GdSeO3Cl (Pnma), N substituting for O (2-fold site), 1 in 12 / HSE06 / substitution energy: 4.83 eV
K3Cl2I (11-20) surface (P-3m1, No. 164), slab thickness = 6.9 Å / r2SCAN+D3(BJ) / electron affinity (EA): 1.19 eV
Ru2Si (C2/m, No. 12), neutral ruthenium vacancy (12-fold site), 36 atoms per supercell / rMS-RPBEl / mean density of states in a window of roughly ±0.4 eV centred on E_F: 0.629 states/eV per atom
Na2SVO4F3 (P-1, No. 2) / HSE06 (remark: doubtful) / theoretical maximum bandgap in the neighbourhood of the Fermi energy: 3.325 eV
TiMn3Ir2Al2 (P-4m2, No. 115) / PBEsol (remark: doubtful) / unit-cell edge length a: 4.170 Å / lattice parameter c: 5.903 Å
PbAt2 (R-3m, No. 166), sheet, 3-layer / PBEsol / ionization energy: 5.70 eV
YMoN3 (P21/m) / PET-OMAD-S (machine-learned potential) / Voigt–Reuss–Hill shear modulus: 48.32 GPa / VRH-averaged elastic modulus E: 129.1 GPa / VRH Poisson's ratio: 0.336 / longitudinal sound speed in the polycrystalline material: 6.266 km s⁻¹ / polycrystalline transverse sound velocity: 3.116 km s⁻¹ / Debye characteristic temperature from elastic data: 420.8 K
MgCd2Zn3Se6 (Cm, No. 8), chlorine dopant on a selenium site (next to 3 Cd and 1 Zn), 8.33% Cl doping / HSE06 / theoretical maximum bandgap in the neighbourhood of the Fermi energy: 1.862 eV / theoretical HOMO-LUMO gap: 0.000 eV
CaTlSbCl6 (P312, No. 149) / r²SCAN / directionally averaged hole effective mass (harmonic mean): 1.525 m0
AcAuAsH (P3m1), neutral Ac vacancy, 32-atom cell / r²SCAN / average outward breathing displacement of the defect's nearest neighbours: 0.039 Å / maximum host-atom displacement: 0.094 Å
tetragonal GdNbO4 / HSEsol / theoretical VBM–CBM gap: 5.43 eV [experiment: GdNbO4 (C2/c): optical gap = 4.93 eV (from a fit that allows for excitons, at an unstated temperature, by diffuse reflectance, on a powder)]
MgSiPAs (010) surface (Cc, No. 9), slab thickness = 12.4 Å / r²SCAN / γ_surf: 0.82 J m-2
Ca4GeTeSe4 (I4/m, No. 87) / r²SCAN / directionally averaged hole effective mass (harmonic mean): 0.167 m0 / mixing energy relative to Ca4GeSe5 and Ca4GeTe5 in the I4 structure: 11.86 meV per atom
Ga7PAs4Sb2 (C2, No. 5), neutral arsenic-on-antimony antisite (site 2 of 2), 28-atom cell, chemical potentials of the pure elements / PBEsol / ΔE_f: -0.52 eV
Mn2NiGe (P4/mmm, No. 123), neutral hydrogen interstitial, 32 atoms per supercell / LDA / mean density of states in a window of roughly ±0.4 eV centred on E_F: 0.863 states/eV per atom / DOS spin polarization near E_F: -37.68 % / net μ_spin per cell: 48.6 μB / largest local magnetic moment (spin contribution): 3.171 μB
PbCdBr2I2 (C2/m) / PET-MAD-S 1.6+D3(BJ) (machine-learned potential) / cell volume per atom: 35.7 A^3/atom
SrSiO3 (Pna21, No. 33), antimony dopant on a silicon site, on 1 of 8 sublattice sites / HSE06 / theoretical maximum bandgap in the neighbourhood of the Fermi energy: 2.156 eV / theoretical HOMO-LUMO gap: 2.063 eV / net μ_spin per cell: 1 μB / largest local magnetic moment (spin contribution): 0.274 μB
Ag2GaAl6 (C2/m) / r²SCAN / theoretical VBM–CBM gap: 0.00 eV
InGa3Te3S (P3m1, No. 156), neutral indium-on-sulfur antisite, 32 atoms per supercell / SOGGA11-X (remark: doubtful: a missing or small moment may come from starting with too little spin, or none) / theoretical maximum bandgap in the neighbourhood of the Fermi energy: 0.339 eV / theoretical HOMO-LUMO gap: 0.000 eV / net μ_spin per cell: 0.000 μB / largest local magnetic moment (spin contribution): 0.000 μB
CoPt2Al4 (0001) surface (R-3m, No. 166), slab thickness = 6.8 Å / HSE06 / theoretical VBM–CBM gap: 0.00 eV
Hf4AlP (P4/mcc, No. 124) / MVS / theoretical VBM–CBM gap: 0.00 eV
Y2InSn2 (P4/mbm, No. 127) / HSE06 / theoretical VBM–CBM gap: 0.00 eV
Y2SiSe (10-10) surface (R-3m, No. 166), slab thickness = 4.7 Å / r²SCAN / mean density of states in a window of roughly ±0.2 eV centred on E_F: 0.498 states/eV per atom
Co2PdNi5 (R3m), (11-20) surface, 6.3 Å film / PBEsol / mean density of states in a window of roughly ±0.2 eV centred on E_F: 1.492 states/eV per atom / DOS spin polarization near E_F: -74.70 % / largest local magnetic moment (spin contribution): 1.954 μB
RhTeBr (P3m1, No. 156), palladium dopant on a rhodium site, on 1 of 9 sublattice sites / BEEF-vdW / substitution energy: 0.60 eV
LuTlPo2 (11-20) surface (R-3m, No. 166), slab thickness = 8.8 Å / HSE12s / theoretical lowest direct bandgap: 1.618 eV
PtO2 (Pa-3), (001) surface, 9.8 Å film / vdW-DF3-opt2 / electron affinity (EA): 6.66 eV
Ge2C (I41/amd, No. 141) / GFN1-xTB (tight binding) / mean density of states in a window of roughly ±0.4 eV centred on E_F: 0.114 states/eV per atom
HfZrAg (P4/nmm), (100) surface, 7.7 Å film / r²SCAN / γ_surf: 1.75 J m-2
HfIrGe (P63mc, No. 186) / HSE06 / mean density of states in a window of roughly ±0.2 eV centred on E_F: 0.486 states/eV per atom
Sc4AlN5 (I4/m), neutral Sc vacancy, 30-atom cell / SCAN (remark: doubtful: the moment doesn't fit the electron count, so bands are partly filled on this k-mesh) / net μ_spin per cell: 1.29 μB / largest local magnetic moment (spin contribution): 0.376 μB
K2IrBr6 (C2/m, No. 12), neutral bromine-on-iridium antisite, 36 atoms per supercell / PBEsol / maximum host-atom displacement: 0.948 Å